Computed values

* tetragonal ThPd2Ge2 in I4/mmm, #139, (1 0 0) slab, 8.5 Å thick film: PBEsol surface formation energy 1.62 J m⁻²
* monoclinic Ge2SnF8 in C2/m, #12, two-dimensional crystal, thickness of 3 layers: rVV10 calculated minimum direct energy gap 3.099 eV
* orthorhombic Ti3NbIr4Co4 in Imm2, #44: r²SCAN Ti–neighbour distance averaged over the 11 closest atoms 2.628 Å
* rhombohedral GaAl6PAs6 in R3m, #160: r²SCAN a-axis length 3.993 Å, length of lattice vector c 68.47 Å
* tetragonal YMnPt6 in P4/mmm, #123, Fe_Pt defect (next to 8 Pt and 4 Y), sublattice concentration 1/24: PBEsol+DMFT max. long-lived d moment (PM state) 4.071 μB, largest instantaneous d-shell moment m_inst 4.160 μB
* CaUO4 in R-3m: PBEsol ⟨ε∞⟩ 6.218, direction-averaged n(0) 2.494, birefringence Δn (ne − no) -0.327
* orthorhombic Pd2Al in Pnma, #62: vdW-DF3-opt2 near-Fermi-level density of states (DOS, window half-width ≈ 0.4 eV) 0.355 states/eV per atom
* tetragonal AgHg2BSe4 in I-4, #82, (1 0 0) slab, 8.6 Å thick film: r²SCAN surface formation energy 0.31 J m⁻²
* tetragonal Zr8CN7 in P4/mmm, #123: PBEsol near-Fermi-level density of states (DOS, window half-width ≈ 0.4 eV) 0.301 states/eV per atom
* tetragonal Ti2MnFeRh2Al2 in P-4m2, #115, V_Mn (q = 0) defect, 32-atom supercell: PBEsol average nearest-neighbor outward relaxation at the defect site -0.038 Å, largest host-atom relaxation distance 0.053 Å
* BaTe in Pm-3m, neutral Te interstitial, 32-atom cell, Ba-rich: optB88-vdW defect formation enthalpy ΔHf 4.02 eV
* tetragonal Ca2MgPt4Al3 in P-4m2, #115, Zn_Mg defect, sublattice concentration 1/4: r²SCAN near-Fermi-level density of states (DOS, window half-width ≈ 0.4 eV) 0.413 states/eV per atom
* tetragonal MgRh4Ge6 in I-42m, #121, (0 0 1) slab, 13.6 Å thick film: HSE06 (remark: doubtful: it includes the strain energy of another functional's geometry) surface formation energy 1.45 J m⁻²
* γ-gallium selenide in R3m, #160, vanadium substitutional on selenium (site 2 of 2), sublattice concentration 1/14: r2SCAN+rVV10 a-axis length 3.739 Å, length of lattice vector c 23.32 Å, ⟨dNN⟩ (dopant site, 3-fold coordination) 2.725 Å, ΔV/V (per-atom volumes) -4.043 %
* tetragonal BaAu3Si in I4mm, #107, (1 0 0) slab, 7.0 Å thick film: HSEsol+SOC (remark: doubtful: it includes the strain energy of another functional's geometry) surface formation energy 0.83 J m⁻²
* monoclinic Ti3MoC4 in C2/m, #12: r2SCAN+D3(BJ) volume 10.0 A^3/atom
* hexagonal Ti2Si in P-62m, #189, (10-10) slab, 5.9 Å thick film: PBEsol near-Fermi-level density of states (DOS, window half-width ≈ 0.2 eV) 1.619 states/eV per atom
* geikielite (MgTiO3) in R-3, (10-11) surface, 4.2 Å film: MACE-MPA-0 (machine-learned potential) surface formation energy 1.16 J m⁻²
* rhombohedral La2FeZnO6 in R-3, #148, Fe_Zn (q = 0) defect, 40-atom supercell: PBEsol+DMFT max. long-lived d moment (PM state) 4.502 μB, largest instantaneous d-shell moment m_inst 4.549 μB
* monoclinic RuO2 (ruthenium dioxide) in C2/m, #12, (1 0 0) slab, 6.9 Å thick film: vdW-DF-cx near-Fermi-level density of states (DOS, window half-width ≈ 0.2 eV) 0.723 states/eV per atom
* orthorhombic BaCaZnAs2 in Cmc21, #36, (0 1 0) slab, 8.5 Å thick film: HSE06 nearest-neighbor distance averaged over all atoms 2.767 Å, slab thickness between the outermost nuclei 6.590 Å, minimum interatomic distance 2.500 Å
* beta1-Cu3Al in Fm-3m, V substituting for Al, 1 in 8: PBEsol (remark: doubtful) ΔE_sub 1.80 eV
* α-MgCl2 in R-3m, sheet, 1 layer: LDA electron affinity χ 2.96 eV
* trigonal TiSn2S2Se4 in P-3m1, #164, Sc_Ti defect, sublattice concentration 1/4: r2SCAN+D3(BJ) (remark: doubtful: the moment doesn't fit the electron count, so bands are partly filled on this k-mesh) calculated HOMO-LUMO energy gap ΔEHL 0.000 eV
* Fe3Ir in R-3m: PBEsol calculated band-gap energy 0.00 eV
* tetragonal IrRhCo2 in I-4m2, #119: r²SCAN a-axis length 3.693 Å, length of lattice vector c 7.385 Å
* tetragonal Rh5Zn4Si in P4/mmm, #123, (1 1 0) slab, 8.3 Å thick film: rev-vdW-DF2 electron work function 5.04 eV
* tetragonal TiRh5Zn2 in I4/mmm, #139, (1 0 0) slab, 7.8 Å thick film: r²SCAN nearest-neighbor distance averaged over all atoms 2.565 Å, slab thickness between the outermost nuclei 6.212 Å, minimum interatomic distance 2.514 Å
* Mg5Y in P4/mmm, (101) surface, 13.3 Å film: PET-MAD-S 1.6 (machine-learned potential) surface formation energy 0.91 J m⁻²
* monoclinic Cu2TlInTe4 in C2, #5: CAM-B3LYP (remark: doubtful: it includes the strain energy of another functional's geometry) energy of mixing ΔE_mix (reference states: CuInTe2 and CuTlTe2, both in space group I-42d) -5.468 meV atom⁻¹
* monoclinic GeO2 in P21/c, (001) surface, 7.0 Å film: MS-B86bl calculated minimum direct energy gap 2.710 eV; vs lab value: bulk GeO2 (rutile, P42/mnm): band gap 4.68 eV (10 K, optical absorption)
* orthorhombic ordered Sn0.5Si0.5O2 in Cmmm, #65: HISS calculated widest band gap in the vicinity of the Fermi level 5.528 eV, calculated HOMO-LUMO energy gap ΔEHL 5.528 eV